First-principles data

At the r²SCAN level, VErS4 [I41/amd, No. 141] shows a largest local magnetic moment (spin contribution) of 2.786 Bohr magnetons.
According to HSE, Eu2Ca2As2O [Cmm2, No. 35] ((2+2) SL) has a largest local magnetic moment (spin contribution) of 6.917 Bohr magnetons.
According to LDA, B19 AuTi martensite (remark: doubtful: the result may owe much to the strain of another method's geometry) has a largest local magnetic moment (spin contribution) of 0.467 Bohr magnetons. As measured, it has an ordered moment of 0.15 μB (for Ti, at 2 K, by neutron diffraction, on a polycrystal).
According to HSE, Mo2VTiSe4Te4 [P3m1, No. 156] ((1+1) SL) has a largest local magnetic moment (spin contribution) of 1.374 Bohr magnetons.
According to SCAN, MgMnMo2O8 [P-1] (2 + 2 superlattice) (remark: not the ground state) has a largest local magnetic moment (spin contribution) of 4.365 Bohr magnetons.
According to r²SCAN, Rb2MnCl4 [I4/mmm] (remark: not the ground state) has a largest local magnetic moment (spin contribution) of 4.579 Bohr magnetons and an orbital contribution to the magnetic moment of the most magnetic element of 0.000 Bohr magnetons. Experiment gives it an ordered moment of 4.4 μB (tetragonal, for Mn, 4.2 K).
According to r²SCAN, Ga2Al2WCrTi4 [Pm, No. 6] ((4+4) SL) (remark: doubtful: differences from other cells or methods may come from unequal k-meshes, smearings or other settings) has a largest local magnetic moment (spin contribution) of 3.579 Bohr magnetons.
According to optB88-vdW, W2MnMgO8 [P2, No. 3] ((1+1) SL) (remark: not the ground state) has a largest local magnetic moment (spin contribution) of 4.443 Bohr magnetons.